First-principles data

Q: What does LDA give for ordered W0.5Mo0.5S2 in Pm?
A: The average DOS within approximately ±0.4 eV of the Fermi level is 0.317 states/eV per atom.

Task: estimate the LDA (VWN) result for SnFeGe in Ima2 (non-spin-polarized) (remark: doubtful).
Answer: average DOS within approximately ±0.4 eV of the Fermi level 0.972 states/eV per atom

Task: estimate the r2SCAN result for In6N5As in Cm.
Answer: average DOS within approximately ±0.4 eV of the Fermi level 0.058 states/eV per atom

Q: What does r2SCAN give for PtSnTa2Se8 in P3m1?
A: The average DOS within approximately ±0.4 eV of the Fermi level is 0.306 states/eV per atom.

Task: estimate the PBEsol result for RhCoAs in Pnma (uniaxial strain ∥ [010]: +2.4%).
Answer: average DOS within approximately ±0.4 eV of the Fermi level 0.858 states/eV per atom, spin polarization P close to the Fermi level -19.68 % and maximum local spin moment 0.326 μB

Task: estimate the LDA (VWN) result for Mo3ReS8 in P-6m2.
Answer: average DOS within approximately ±0.4 eV of the Fermi level 0.257 states/eV per atom

Task: estimate the PBE result for ordered ZrSe1.5Te0.5 in P-3m1.
Answer: average DOS within approximately ±0.4 eV of the Fermi level 0.229 states/eV per atom

Task: estimate the MS2 result for Ti2NbW3Al10 in P4mm (+1.5% biaxial strain parallel to (110)).
Answer: average DOS within approximately ±0.4 eV of the Fermi level 0.491 states/eV per atom

Q: What does r2SCAN+D3(BJ) give for NbW3S7Se in P3m1 (+0.8% uniaxial strain along [11-20])?
A: The average DOS within approximately ±0.4 eV of the Fermi level is 0.200 states/eV per atom, the strain energy is 0.684 meV/atom and the uniaxial tensile stress (negative in compression) is 1.622 GPa.

Task: estimate the PBE result for CoNi4Si10 in Immm (+3% uniaxial strain along [001], other dimensions held).
Answer: average DOS within approximately ±0.4 eV of the Fermi level 0.255 states/eV per atom, strain energy 8.479 meV/atom and uniaxial tensile stress (negative in compression) 6.743 GPa

Q: What does LDA give for W2MoS9 in Cmmm (under 4.5 GPa)?
A: The average DOS within approximately ±0.4 eV of the Fermi level is 0.651 states/eV per atom.

Task: estimate the LAK result for Mn2GaAlSn2 in P4mm (spins ferromagnetic).
Answer: average DOS within approximately ±0.4 eV of the Fermi level 0.434 states/eV per atom, spin polarization P close to the Fermi level -31.32 % and maximum local spin moment 3.393 μB

In the lab, MnS2 (Pa-3) shows an ordered moment of 5 μB (for Mn, 4.2 K).
Q: What does LDA give for MnS2 in Fd-3m?
A: The average DOS within approximately ±0.4 eV of the Fermi level is 0.459 states/eV per atom, the spin polarization P close to the Fermi level is -10.08 % and the maximum local spin moment is 2.625 μB.

Q: What does GFN1-xTB (tight binding) give for Zr2CuSe4 in Fd-3m (under biaxial strain of +1% in the (110) plane, other dimensions fixed)?
A: The average DOS within approximately ±0.4 eV of the Fermi level is 0.871 states/eV per atom, the strain energy is 2.499 meV/atom and the mean in-plane stress σ∥ (positive = tensile) is 1.478 GPa.

Q: What does LDA give for HfVSe4 in Pc?
A: The average DOS within approximately ±0.4 eV of the Fermi level is 0.388 states/eV per atom, the spin polarization P close to the Fermi level is 73.42 % and the maximum local spin moment is 1.347 μB.

Q: What does rev-vdW-DF2 give for SbTiO3 in P4mm (remark: not the ground state)?
A: The average DOS within approximately ±0.4 eV of the Fermi level is 0.399 states/eV per atom and the maximum local spin moment is 0.517 μB.

Task: estimate the r2SCAN+rVV10 result for palladium disulfide (PdS2) in Pbca.
Answer: average DOS within approximately ±0.4 eV of the Fermi level 0.187 states/eV per atom

Task: estimate the TPSS result for Sn7Ge2Si7 in P3m1 (at 1 GPa).
Answer: average DOS within approximately ±0.4 eV of the Fermi level 0.164 states/eV per atom

Q: What does PBE give for ordered W0.75Mo0.25B2 in P3m1 ([11-20]–[1-100] shear strain: +3.38%)?
A: The average DOS within approximately ±0.4 eV of the Fermi level is 0.284 states/eV per atom, the strain energy is 7.459 meV/atom and the shear stress component is 7.654 GPa.

Task: estimate the PBE result for HfNbO4 in I4_1/amd (remark: doubtful).
Answer: average DOS within approximately ±0.4 eV of the Fermi level 0.625 states/eV per atom

Experiment gives unstrained CuMnSb (F-43m) an ordered moment of 3.4 μB (for Mn, 10 K, time-of-flight neutron powder diffraction refinement).
Task: estimate the PBE result for CuMnSb in I-4m2 (-4.5% uniaxial strain along [100], other dimensions held).
Answer: average DOS within approximately ±0.4 eV of the Fermi level 0.344 states/eV per atom and maximum local spin moment 4.218 μB

Q: What does PBE give for MnCd3O4 in P4/mmm?
A: The average DOS within approximately ±0.4 eV of the Fermi level is 0.064 states/eV per atom and the maximum local spin moment is 4.454 μB.

Task: estimate the PBEsol result for TaPt2Si3 in Pmc2_1.
Answer: average DOS within approximately ±0.4 eV of the Fermi level 0.300 states/eV per atom

Task: estimate the r2SCAN result for CoNi3Si8 in C2/m (+2% biaxial strain in the (100) plane).
Answer: average DOS within approximately ±0.4 eV of the Fermi level 0.187 states/eV per atom

When Ni (fcc, Fm-3m) is measured, the ordered moment is 0.6 μB (for Ni, 0 K, neutron diffraction).
Task: estimate the PBEsol result for nickel (Ni) in Fm-3m (FM state).
Answer: average DOS within approximately ±0.4 eV of the Fermi level 1.476 states/eV per atom, spin polarization P close to the Fermi level -71.05 % and maximum local spin moment 0.708 μB

Q: What does PBE give for Ti3SiSe8 in C2/m?
A: The average DOS within approximately ±0.4 eV of the Fermi level is 0.355 states/eV per atom.

Task: estimate the PW91 result for PtAl in P4/mmm (in the PtFe lattice).
Answer: average DOS within approximately ±0.4 eV of the Fermi level 0.279 states/eV per atom

Task: estimate the PBE result for W2TiVO8 in Pmmm (+3% biaxial strain parallel to (001)) (remark: doubtful).
Answer: average DOS within approximately ±0.4 eV of the Fermi level 0.684 states/eV per atom, strain energy 33.40 meV/atom and mean in-plane stress σ∥ (positive = tensile) 15.44 GPa

Q: What does r2SCAN+rVV10 give for ordered VS1.5Se0.5 in P-6m2 (under biaxial strain of +3% in the (0001) plane, other dimensions fixed)?
A: The average DOS within approximately ±0.4 eV of the Fermi level is 0.269 states/eV per atom, the spin polarization P close to the Fermi level is -1.05 % and the maximum local spin moment is 1.074 μB.

Q: What does PBE give for TaTi2SnSe8 in P2/m (remark: doubtful)?
A: The average DOS within approximately ±0.4 eV of the Fermi level is 0.356 states/eV per atom.

Task: estimate the PBEsol result for Sn2TaGeO8 in Pmm2 (remark: doubtful: the average over energy may be far from the value at the Fermi level itself, and can even change the other way).
Answer: average DOS within approximately ±0.4 eV of the Fermi level 0.167 states/eV per atom

Q: What does PBE give for FeMo2 in P-3m1 (P-3m1 atomic arrangement with 42% mixed pairs)?
A: The average DOS within approximately ±0.4 eV of the Fermi level is 0.868 states/eV per atom, the spin polarization P close to the Fermi level is 10.77 % and the maximum local spin moment is 2.210 μB.